Computed values

| Compound | Space group | System | Method | Remark | Result | expt. |
|---|---|---|---|---|---|---|
| tetragonal AlGa<sub>2</sub>N<sub>3</sub> | I-4m2, tetragonal | [110] axis strained uniaxially by -0.8% | DFT-r2SCAN | - | length of lattice vector a 3.147 Å; c 13.39 Å; mass density 5.218 g/cm³; mean nearest-neighbour distance 1.919 Å; min. N–1NN distance 1.893 Å; maximum distance from N to its first-shell neighbors 1.951 Å | - |
| cubic AlIrFeHf | F-43m, cubic | - | TM | - | harmonic mean of the directional hole effective masses 0.247 m0 | - |
| BaCO3 | Ama2 | on the lattice of SrCO3 | DD-r2SCANH | doubtful: a control may not isolate what it is meant to, or may not be quite as described | computed bandgap 7.9 eV | - |
| tetragonal Zn<sub>3</sub>Mg<sub>2</sub>Ca | P4/mmm, tetragonal | - | DFT (LDA) | doubtful: it includes the strain energy of another functional's geometry | formation energy from the elements -0.1 eV per atom | - |
| CsCl-type RuV | - | (111) plane strained biaxially by -3% | DFT-HSE06 | - | average DOS within approximately ±0.2 eV of the Fermi level 1.121 states/eV per atom; ⟨v<sub>F</sub>⟩ 4.232 10⁵ m/s; strain energy per atom 27.60 meV atom⁻¹; average in-plane stress (tensile positive) -12.81 GPa | - |
| monoclinic SnPb<sub>5</sub>Te<sub>6</sub> | C2/m, monoclinic | (100) plane strained biaxially by +0.75% | DFT-r2SCAN | - | strain energy per atom 0.753 meV atom⁻¹; average in-plane stress (tensile positive) 0.465 GPa | - |
| A15 SnMo<sub>3</sub> | - | (110) plane strained biaxially by +0.8% | DFT-HSE06 | - | computed bandgap 0.0 eV | - |
| monoclinic PtTi<sub>2</sub>Si<sub>2</sub> | C2/m, monoclinic | - | DFT-PBEsol | - | cell volume per atom 15 Å³ per atom | - |
| hexagonal Al<sub>2</sub>CuIr | P-6m2, hexagonal | - | DFT-HSE06 | - | Debye temperature Θ<sub>D</sub> from the average sound velocity 393.1 K | - |
| tetragonal ZnTl<sub>2</sub>GeS<sub>4</sub> | I-42m, tetragonal | - | DFT-r2SCAN | doubtful | ⟨ε<sub>∞</sub>⟩ 7.044; long-wavelength refractive index n<sub>∞</sub> averaged over polarisation directions 2.654 | - |
| In2BP3 | I-4m2 | +1.5% uniaxial strain along [001] | SOGGA | doubtful: the gap is so narrow that the bands may be crossed or inverted | computed minimum direct energy gap 0.246 eV | - |
| Cd3HgS3Te | P3m1 | - | Stillinger-Weber (force field) | without LO-TO splitting | ω<sub>max</sub>(Γ) 363 cm^-1 | - |
| orthorhombic ReLaSi<sub>2</sub> | Cmcm, orthorhombic | constrained to the LaMnSi<sub>2</sub> lattice | HSE12s | - | average DOS within approximately ±0.2 eV of the Fermi level 0.376 states/eV per atom | - |
| triclinic ordered Ag<sub>2</sub>Sn<sub>0.75</sub>Ge<sub>0.25</sub> | P1, triclinic | - | SevenNet-l3i5 (machine-learned potential) | - | cell volume per atom 20 Å³ per atom | - |
| rhombohedral In<sub>3</sub>S<sub>2</sub> | R-3m, rhombohedral | constrained to the Sc<sub>3</sub>S<sub>2</sub> lattice | DFT-r2SCAN | - | lowest optical-branch frequency at the BZ center (negative for an imaginary mode) 89.88 cm^-1 | - |
| Ba3CaTe4 | Cmmm | +2% biaxial strain in the (001) plane | optB88-vdW | - | cell volume per atom 42 Å³ per atom | - |
| Sc6ZnHg2Al3 | Cmmm | - | DFT-PBEsol | - | average DOS within approximately ±0.4 eV of the Fermi level 0.702 states/eV per atom; shear modulus (VRH average) 36.68 GPa; E<sub>Hill</sub> 96.03 GPa; highest Γ-point phonon frequency of the simulation cell 299.6 cm^-1; mixing energy relative to Sc<sub>2</sub>ZnAl and Sc<sub>2</sub>HgAl in the P4/mmm structure 5.601 meV atom⁻¹; ν<sub>VRH</sub> 0.309 | - |
| rhombohedral Au<sub>6</sub>NbTa<sub>2</sub> | R-3m, rhombohedral | - | DFT-PBEsol | - | bulk modulus B<sub>0</sub> 214 GPa | - |
| MgYAuGa | F-43m | +1% uniaxial strain along [110] | TM | - | cell volume per atom 20 Å³ per atom | - |
| rhombohedral thallium hexafluorophosphate (TlPF<sub>6</sub>) | R-3m, rhombohedral | (0001) plane strained biaxially by -0.8% | PET-OMat-S (machine-learned potential) | - | cell volume per atom 16 Å³ per atom | unstrained TlPF6 (Pa-3): volume = 15.64 Å³/atom (diffraction) |
| Zn2PBr | I-42d | -0.5% uniaxial strain along [001] | DFT-PBEsol | - | static dielectric constant 13 | - |
| tetragonal NbAgNa<sub>2</sub>O<sub>4</sub> | I-42m, tetragonal | - | DFT-r2SCAN | - | conduction-band effective mass 0.64 m0 | - |
| orthorhombic CuSrO<sub>2</sub> | - | - | DFT-r2SCAN | without LO-TO splitting | ω<sub>max</sub>(Γ) 578 cm^-1 | highest zone-centre phonon = 580 cm⁻¹ (single crystal, polarized far-infrared reflectivity fit) |
| K5RbAu4BrCl | Imm2 | - | PBEsol+D3 | - | cell volume per atom 27 Å³ per atom | - |